First-principles data

With DFT (PBEsol), we obtain for Au3InBi (P2/m) (-2% equibiaxial strain in (001)) a volume per atom of 22.1 Å^3/atom.
Calculations on cubic perovskite CsCaCl3 (ε_biax = +3% in the (110) plane, all other strains zero) with GW (G0W0@PBE) yield a calculated Eg (direct) of 7.809 eV.
With DFT-LDA, we obtain for LiBiF6 (R-3) a volume per atom of 12.0 Å^3/atom. As measured, it has a volume of 13.55 Å³/atom (diffraction).
With DFT (PBE), we obtain for Pt3Cd3Sn2 (Pm) ([001] axis strained uniaxially by +2%) a DOS within ~0.2 eV of EF of 0.365 states/eV per atom, an E_strain of 0.857 meV atom⁻¹ and a uniaxial normal stress (compression negative) of 0.541 GPa.